r2SCAN run on β-YF3-type lutetium fluoride, spin-unpolarized finished: volume = 11.6 Å³ per atom
r²SCAN+U run on potassium chromium trifluoride in Fmmm finished: volume = 14.5 Å³ per atom; vs experiment: KCrF3 (I4/mcm): volume = 14.69 Å³/atom (diffraction)
PBE run on MnNiRhSn in F-43m finished: volume = 14.9 Å³ per atom
PBEsol run on silver tetrabromomercurate in Cmmm finished: volume = 26.1 Å³ per atom
r2SCAN run on Na2GeTeO6 in R3 finished: volume = 12.0 Å³ per atom; vs experiment: Na2GeTeO6 (P-31c): volume = 11.96 Å³/atom (diffraction)
r²SCAN+rVV10 run on NaCd₂InTe₄ in I-4 finished: volume = 36.0 Å³ per atom
r²SCAN+rVV10 run on HgAl₂Te₄ in I-42m finished: volume = 31.9 Å³ per atom
r²SCAN+rVV10 run on Tl₂PtSnSe₄ in I4/mcm finished: volume = 27.0 Å³ per atom
HSE06 run on Ag5F3 in R32 finished: volume = 19.5 Å³ per atom
r²SCAN+rVV10 run on KBiZrS₄ in Pmma finished: volume = 28.6 Å³ per atom
r²SCAN+rVV10 run on LiInI4 in I-4 finished: volume = 39.8 Å³ per atom; vs experiment: LiInI4 (P21/c): volume = 40.04 Å³/atom (diffraction)
PBE run on calcium tetraboride in P4/mbm finished: volume = 10.5 Å³ per atom
r2SCAN run on Na₂CoVO₄ in Pc finished: volume = 13.4 Å³ per atom
HSE06+D3 run on perovskite YTiO₃ in Pnma finished: volume = 11.2 Å³ per atom; vs experiment: volume = 11.55 Å³/atom (293 K, diffraction)
r2SCAN run on LaZnGa in P63/mmc finished: volume = 23.4 Å³ per atom
r2SCAN run on double perovskite Sr₂CaTeO₆ finished: volume = 13.9 Å³ per atom; vs experiment: volume = 13.91 Å³/atom (diffraction)
r2SCAN run on Pm₂Ac₃AsS₃ in P3m1 finished: volume = 29.7 Å³ per atom
PBE run on thallium indium disulfide-III finished: volume = 24.8 Å³ per atom; vs experiment: volume = 23.43 Å³/atom (diffraction)
r2SCAN run on AuCd₂ in Fm-3m finished: volume = 22.9 Å³ per atom
r²SCAN+U run on copper uranate in P2₁/c finished: volume = 13.1 Å³ per atom
r2SCAN run on PbNiF₆ in R-3 finished: volume = 13.4 Å³ per atom; vs experiment: volume = 13.71 Å³/atom (diffraction)
r²SCAN+rVV10 run on FrCs₃Cl₄ in Im-3m finished: volume = 34.7 Å³ per atom
HSE06 run on LiBe(SO₄)F in Cc finished: volume = 11.9 Å³ per atom
r2SCAN run on La₂GdNi₆ in P-3m1 finished: volume = 15.9 Å³ per atom